Simulation summary

PBEsol gives K$_{3}$O$_{4}$Br [I4/mmm] a formation energy of -1.02 eV atom⁻¹. vdW-DF2 predicts that Cu$_{2}$ZnPbS$_{4}$ [I$\bar{4}$] has an electronic density of states near the Fermi level (within about 0.2 eV) of 0.288 states/eV per atom. r2SCAN gives TaRu5Si4 [P4/mmm] (at 4 GPa) a volumetric change of -1.386 %. optB86b-vdW gives A15 V$_{3}$Al (+1.5% axial strain in the [110] direction) a net spin moment of 0.00 μB per atom. r2SCAN+SOC predicts that Ta$_{2}$NbRh [P4/mmm] has a formation energy of -0.30 eV atom⁻¹. PBEsol+D3(BJ)-ATM gives Cs$_{4}$TeSe [P4/mmm] a formation energy of -1.09 eV atom⁻¹. PBEsol predicts that In$_{2}$Ga$_{3}$N$_{5}$ [R3m] (remark: doubtful: the gap is so narrow that the bands may be inverted) has a conduction-band effective mass of 0.05 m_0. r2SCAN predicts that Lu$_{2}$Te$_{3}$ [P2$_{1}$/m] has a theoretical density of 7.209 g/cc, a nearest-neighbor distance averaged over all atoms of 2.968 Å, a lattice constant a of 7.477 Å, a lattice constant b of 4.290 Å, a c lattice constant of 10.78 Å and a lattice parameter β (conventional cell) of 102.5 degrees. In experiments on Lu2Te3 (Fddd), the density is 7.8 g/cm³. revPBE0 predicts that Sr2SiO4 [P21/m] has a bulk modulus B$_{0}$ of 61 GPa. r2SCAN gives Cd$_{2}$SSe [I$\bar{4}$2d] a calculated E$_{g}$^dir of 1.247 eV. PBEsol predicts that RbLaSSe [R3m] has a cell volume per atom of 31.3 Å³ per atom. PBEsol+D3(BJ) gives RbLiCdS$_{2}$ [P3m1] a hole conductivity effective mass (directional harmonic mean) of 0.628 m_0. PET-OMAD-S (machine-learned potential) gives Ga$_{3}$Al$_{5}$As$_{4}$Bi$_{4}$ [R3m] (remark: without LO-TO splitting) a top zone-centre optical mode of 342 1/cm. PET-OMat-S (machine-learned potential) gives BaSi$_{2}$ [P4$_{3}$32] ((001) plane strained biaxially by +1.2%) a cell volume per atom of 26.2 Å³ per atom. Measurements on unstrained BaSi2 (P-3m1) find a volume of 25.20 Å³/atom (diffraction). HSE06 gives TiMnAl$_{2}$ [P4/mmm] (remark: doubtful) a cell volume per atom of 15.7 Å³ per atom. PBEsol predicts that RbCdSbCl6 [P312] has a bulk modulus B$_{0}$ of 14 GPa.